Simulation summary

Calculations on the (11-20) surface of Ga2PAs in P3m1 (5.9 Å film) with PBE yield a computed bandgap energy of 0.91 eV. As measured, bulk Ga2PAs (alloy, F-43m) has a band gap of 2.0 eV (300 K).
With MACE-MPA-0 (machine-learned potential), we obtain for MgZnSe2 in #160 a modulus of rigidity (Hill average) of 20.78 GPa, a modulus of elasticity (Hill average) of 54.88 GPa, a second-order elastic constant C11 of 84.88 GPa, a second-order elastic constant C12 of 37.37 GPa, a second-order elastic constant C13 of 30.27 GPa and a second-order elastic constant C33 of 92.27 GPa.
Calculations on a (10-10) film of BN (about 9 Å thick, with In for the outermost B) with PBE0@PBE (remark: doubtful: the step to a band edge, which was taken from another method's bands, may not hold here) yield a computed direct band gap of 0.947 eV.
With r2SCAN, we obtain for rock-salt BaO an average volume per atom of 21.3 Å³/atom.
Calculations on HfPbSi4N8 in R3m with PBEsol yield a D_calc of 6.881 g/cm3, a mean nearest-neighbor separation of 1.877 Å, a lattice parameter a of 5.733 Å, a unit-cell edge length c of 15.52 Å, an average distance from Hf to its 4 nearest neighbors of 2.044 Å and an average distance from Pb to its 4 nearest neighbors of 2.208 Å.
With PBEsol, we obtain for Lu2O3(0001) surface in #164 (11.3 Å film) a computed direct band gap of 4.121 eV. Experiment gives bulk Lu2O3 (cubic, Ia-3) a band gap of 5.8 eV.
With LDA, we obtain for Hf2Ti2C3N in #166 (remark: doubtful: it includes the strain energy of another functional's geometry) an enthalpy of formation of -1.36 eV/atom.
With PBE, we obtain for PdNiSi2(001) surface in #11 (5.8 Å film) a workfunction of 4.64 eV.
Calculations on a neutral Cu-site vacancy (site 2 of 3) in PtCu5 in #65 (36-atom cell, Pt-rich) with PBEsol yield a formation energy of 1.30 eV.
Calculations on NbW3 in #65 with PET-OMat-S (machine-learned potential) yield a frequency of the lowest Γ-point optical mode (negative values denote imaginary frequencies) of 93.13 1/cm.
Calculations on ScInAlGaO6 in R3 with PBEsol (remark: doubtful) yield a hole eff. mass (directional harmonic avg.) of 3.849 m_0.
Calculations on Cu substituting for Zn in Mg3Zn2CdO6 in P31m (1 in 6) with r2SCAN yield a substitutional energy of 2.74 eV.
Calculations on a neutral Mg-site vacancy in MgSiO3 in #155 (40-atom cell) with PBEsol yield a total magnetic moment per cell of 2 μB and a largest on-site spin moment of 0.304 μB.
Calculations on LiPd(11-20) surface in #187 (9.6 Å film) with r2SCAN (remark: doubtful: it includes the strain energy of another functional's geometry) yield a surface formation energy of 1.22 J m⁻².
With r2SCAN, we obtain for ZrTiSi2 in #31 an enthalpy of formation of -0.88 eV/atom.
With HSE06@PBE, we obtain for a neutral Te vacancy (site 1 of 3) in ZnCd5Te6 in P31m (36-atom cell) a computed widest band gap in the vicinity of the Fermi level of 1.917 eV and a computed gap between the highest occupied and lowest unoccupied levels of 1.917 eV.
Calculations on Cd3Hg3S2Se4 in #156 with LDA yield an enthalpy of formation of -0.39 eV/atom.
Calculations on MgCd2O3(11-20) surface in #156 (6.9 Å film) with HSE06@PBE yield a computed direct band gap of 2.356 eV.
Calculations on Co3Fe(111) surface in #221 (6.0 Å film) with LDA (VWN) yield a total magnetic moment per atom of 1.86 μB per atom.
With B3LYP, we obtain for HfTiO4(100) surface in #12 (12.2 Å film) a computed bandgap energy of 3.99 eV. As measured, HfTiO4 (orthorhombic, Pbcn) has an optical gap of 3.42 eV (film, as deposited, indirect allowed transition, XPS Hf:Ti 0.48:0.52, optical absorption).
With GFN1-xTB (tight binding), we obtain for W3MoS5Se3 in Cm a computed widest band gap in the vicinity of the Fermi level of 1.315 eV and a computed gap between the highest occupied and lowest unoccupied levels of 1.315 eV.
With WC, we obtain for TaNbBi2(010) surface in #44 (5.8 Å film) a workfunction of 4.13 eV.
Calculations on TlAlPAs in #156 with r2SCAN yield a lattice parameter a of 4.106 Å, a unit-cell edge length c of 6.844 Å, a D_calc of 5.604 g/cm3, a mean nearest-neighbor separation of 2.494 Å and an average distance from As to its 4 nearest neighbors of 2.579 Å.
Calculations on BiSbTe3 in #11 with PBE+D3(BJ) yield an enthalpy of formation of -0.18 eV/atom.
With RPBE, we obtain for a sheet of FePS3 a workfunction of 4.91 eV.
Calculations on GeSb(001) surface in #225 (8.6 Å film) with MS2 yield an electronic density of states near the Fermi level (within about 0.2 eV) of 0.495 states/eV per atom.
With revPBE, we obtain for pyrite-type AuSb2(001) surface (13.6 Å film) (remark: doubtful: it includes the strain energy of another functional's geometry) a surface formation energy of 0.35 J m⁻².
With PBEsol, we obtain for BaHfN2(11-20) surface in #160 (9.1 Å film) a mean nearest-neighbor separation of 2.128 Å, a film thickness (nucleus to nucleus) of 8.300 Å and a min. internuclear distance of 1.944 Å.
With LAK, we obtain for a neutral Mg-site vacancy (next to 3 S and 1 Se) in Mg2SSe in #160 (32-atom cell) a total magnetic moment per cell of 2 μB and a largest on-site spin moment of 0.385 μB.
With r2SCAN, we obtain for B20 RuGe(001) surface (9.7 Å film) a workfunction of 4.61 eV.
With PBEsol, we obtain for a neutral native S interstitial in HgZnS2 in #156 (36-atom cell) a maximum host-atom displacement of 1.046 Å.
Calculations on Janus PtSSe in #156 with PBE+D3(BJ) yield an average volume per atom of 18.3 Å³/atom.